{"formula": "titanium tin oxide Ti24Sn12O", "sg": "P-62m", "case": "spin polarisation off", "xc": "DFT-r2SCAN", "volume [Å3/atom]": 18}
{"formula": "(021)-oriented LiSr4AgAs2Te2 surface", "sg": "Pmmn", "xc": "r2SCAN+rVV10", "surface energy σ [J m-2]": 0.8}
{"formula": "cesium nickel boride CsNi2B2", "sg": "C2/m", "xc": "DFT-r2SCAN", "formation energy from the elements [eV/atom]": -0.2}
{"formula": "BaCaSiO4", "sg": "P3", "xc": "an estimate of Ce³⁺'s light (PBEsol ΔSCF and a learned potential's force constants, scaled to measurement)", "remark": "in a strongly distorted host", "estimated Eem (Ce³⁺, 5d→4f) [eV]": 3.03}
{"formula": "Ba6Ga2TeO12", "sg": "C2/m", "xc": "G₀W₀@r2SCAN", "calculated Eg^G₀W₀ [eV]": 4.63}
{"formula": "(10-11)-oriented ordered TaRu2Sn0.5Ge0.5 surface", "sg": "P-3m1", "xc": "DFT-r2SCAN", "WF [eV]": 4.3}
{"formula": "rock-salt magnesium oxide", "measured": "bulk modulus = 160.3 GPa (isothermal)", "xc": "r2SCAN+rVV10", "bulk modulus B [GPa]": 170}
{"formula": "VW8O25", "sg": "P2", "xc": "DFT-r2SCAN", "remark": "the magnetic order is undecided", "net magnetic moment μ [μ_B/atom]": 0.0}
{"formula": "titanium telluride TiTe4", "sg": "P4/mcc", "xc": "DFT-r2SCAN", "formation energy from the elements [eV/atom]": -0.5}
{"formula": "TbMgPd intermetallic", "sg": "P-62m", "case": "(20-21) slab", "xc": "DFT-r2SCAN", "surface energy σ [J m-2]": 1.1}
{"formula": "lithium barium aluminum oxide LiBa2AlO4", "sg": "P21", "xc": "DFT-r2SCAN", "net magnetic moment μ [μ_B/atom]": 0.0}
{"formula": "Y2MnRh5B2", "sg": "P4/mbm", "case": "elements: metals", "xc": "DFT-r2SCAN", "lowest E_f (antisite pair) [eV]": 1.09}